Computed values

compound, symmetry, system, theory, remark, result, expt.
V6O13, "C2/m, No. 12", -, vdW-DF2, -, site-resolved spin magnetic moment of V 0.77 Bohr magnetons; site-resolved spin magnetic moment of O 0.11 Bohr magnetons, -
rock-salt VO, "Fm-3m, No. 225", -, revTPSS, -, site-resolved spin magnetic moment of V 1.75 Bohr magnetons, -
VOCl, "Pmmn, No. 59", structure optimized with r2SCAN+rVV10+U, PBEsol with its own U and V, -, site-resolved spin magnetic moment of V 1.53 Bohr magnetons, "ordered moment = 1.3 μB (for V, roughly, at 2 K, by neutron diffraction, on a powder)"
Pb2(VO)3(SeO3)5, Pnma, -, r2SCAN+D3, -, site-resolved spin magnetic moment of V 0.70 Bohr magnetons, -
lacunar spinel AlV4S8, "F-43m, No. 216", -, revPBE+D3, -, site-resolved spin magnetic moment of V 0.58 Bohr magnetons, -
VAu2, "Cmcm, No. 63", -, rev-vdW-DF2, -, site-resolved spin magnetic moment of V 1.85 Bohr magnetons, -
LaVI5O16, "P21/c, No. 14", -, r²SCAN, -, site-resolved spin magnetic moment of V 0.70 Bohr magnetons, -
C40 VSi2, "P6422, No. 181", -, MS2, -, site-resolved spin magnetic moment of V 0.00 Bohr magnetons, -
GaV4S8, F-43m, -, vdW-DF2, -, site-resolved spin magnetic moment of V 1.12 Bohr magnetons, "GaV4S8 (rhombohedral lacunar spinel, R3m): ordered moment = 0.22 μB (for V, 1.5 K, powder neutron diffraction)"
tetragonal V5Si3, -, -, vdW-DF-cx, -, site-resolved spin magnetic moment of V 0.00 Bohr magnetons, -
Magnéli phase V4O7, -, -, GGA-PBE, -, site-resolved spin magnetic moment of V 1.26 Bohr magnetons, -
A15 V3Ga, "Pm-3n, No. 223", -, GGA-PBEsol, -, site-resolved spin magnetic moment of V 0.07 Bohr magnetons, -
D022 VPt3, "I4/mmm, No. 139", -, HSEsol, -, site-resolved spin magnetic moment of V 1.66 Bohr magnetons; site-resolved spin magnetic moment of Pt 0.25 Bohr magnetons, "VPt3 (phase not stated): ordered moment = 1 μB (for V, 1.7 K, atomically ordered)"
A15 V3Ge, -, -, BEEF-vdW, -, site-resolved spin magnetic moment of V 0.00 Bohr magnetons, -
body-centered cubic V, -, -, AM05, -, site-resolved spin magnetic moment of V 0.00 Bohr magnetons, -
cubic GaV4Se8, -, -, optB86b-vdW, -, site-resolved spin magnetic moment of V 1.16 Bohr magnetons, -
karelianite (V2O3), -, -, BEEF-vdW, -, site-resolved spin magnetic moment of V 1.30 Bohr magnetons, ordered moment = 1.2 μB (for V)
full-Heusler Ru2VSi, -, -, optB88-vdW, -, site-resolved spin magnetic moment of V 0.83 Bohr magnetons, -
KV4O10, "Cmcm, No. 63", -, revPBE, it relaxed far from the starting structure, site-resolved spin magnetic moment of V 0.18 Bohr magnetons, -
Rh2VSn, "I4/mmm, No. 139", -, RPBE, -, site-resolved spin magnetic moment of V 1.32 Bohr magnetons, -
VCo3, P63/mmc, -, r2SCAN0, -, site-resolved spin magnetic moment of V 2.54 Bohr magnetons; site-resolved spin magnetic moment of Co 2.15 Bohr magnetons, -
C15 ZrV2, -, -, DFT-LDA, -, site-resolved spin magnetic moment of V 0.00 Bohr magnetons, -
calcite-type VBO3, R-3c, -, vdW-DF2, -, site-resolved spin magnetic moment of V 1.61 Bohr magnetons, -
rock-salt VN, Fm-3m, -, SCAN, -, site-resolved spin magnetic moment of V 1.11 Bohr magnetons, -